Calculated properties

YRu2GeSi in I4mm, +1% biaxial strain in the (001) plane by HSE → volume 17.1 Å³ per atom
ScAu2Zn in Fm-3m by optB88-vdW → volume 17.8 Å³ per atom
VZrCN in P4/nmm by BEEF-vdW → volume 10.9 Å³ per atom
Ag3LuBr6 in R3 by r²SCAN → volume 28.2 Å³ per atom
PbSbO2F in P21/m by LDA → volume 16.3 Å³ per atom
Ba2N2F in C2/c, +1% biaxial strain in the (001) plane by PET-MAD-S 1.6 (machine-learned potential) → volume 21.7 Å³ per atom
YZrAs in I4/mmm by GGA-PBEsol → volume 21.3 Å³ per atom
NaCl-type tin(II) selenide, +2.4% uniaxial strain along [110] by LDA → volume 25.7 Å³ per atom [experiment: unstrained SnSe (Fm-3m): volume 27.27 Å³/atom (diffraction)]
La3P2S in P-3m1 by HSE12s → volume 26.9 Å³ per atom
CsN2 in I4/mmm by MS-PBEl → volume 28.2 Å³ per atom
PbTe in P63/mmc, +1.2% biaxial strain in the (11-20) plane by revTPSS → volume 35.0 Å³ per atom [experiment: unstrained PbTe (Fm-3m): volume 33.90 Å³/atom (diffraction)]
VB2 in P63/mmc by SevenNet-l3i5 (machine-learned potential) → volume 8.4 Å³ per atom [experiment: VB2 (P6/mmm): volume 7.82 Å³/atom (diffraction)]
InGaV2O8 in C2/m by GGA-PBEsol → volume 12.5 Å³ per atom
NaBeAs in P4/nmm by r2SCAN-L → volume 17.0 Å³ per atom [experiment: NaBeAs (P63/mmc): volume 18.85 Å³/atom (diffraction)]
Bi2GeS in I-42d by HISS → volume 33.9 Å³ per atom
RbRhS2 in R3m by rev-vdW-DF2 → volume 21.0 Å³ per atom
MgSnO3 in Cmcm by rigid-ion Morse (force field) → volume 11.0 Å³ per atom
WAlO4 in C2/m, -1% biaxial strain in the (010) plane by HSE → volume 9.7 Å³ per atom [experiment: unstrained WAlO4 (C2/m): volume 9.78 Å³/atom (diffraction)]
Fr2PI4Br in I4mm by r2SCAN+D3(BJ)-ATM → volume 47.2 Å³ per atom
Ge3SiO8 in P2/m by rigid-ion Morse (force field) → volume 9.1 Å³ per atom
MgCaAuAg in F-43m by HSE → volume 21.6 Å³ per atom
KNaZn2P2 in P4mm by HSE → volume 21.5 Å³ per atom
Ti3Ir2PdGaAl2 in Amm2 by SevenNet-l3i5 (machine-learned potential) → volume 15.3 Å³ per atom
Sc4Ag4AlIn3 in Imm2 by GGA-PBEsol (remark: doubtful: it relaxed to a cell whose proportions differ from the given one's by over 8%) → volume 19.7 Å³ per atom
SrGaTaS5 in C2/c by SevenNet-l3i5 (machine-learned potential) → volume 23.9 Å³ per atom
NbRuNiAl in I-4m2, at 8 GPa by HSE03+SOC → volume 13.4 Å³ per atom
H (hydrogen) in I4/mmm, at 3 GPa by r2SCAN+D3(BJ) (remark: doubtful: two programs disagree under rVV10) → volume 6.9 Å³ per atom
Al2NP in R3m, -2.4% biaxial strain in the (0001) plane by rev-vdW-DF2 → volume 14.7 Å³ per atom
CsNaMg2Bi2 in P4mm by r²SCAN → volume 36.4 Å³ per atom
Si2CN4 in Aea2, +2.4% uniaxial strain along [100] by GFN1-xTB (tight binding) → volume 14.5 Å³ per atom
RhPt2Al4 in R-3m by optPBE-vdW → volume 15.5 Å³ per atom
SnSb3 in Pmm2 by HSE → volume 30.1 Å³ per atom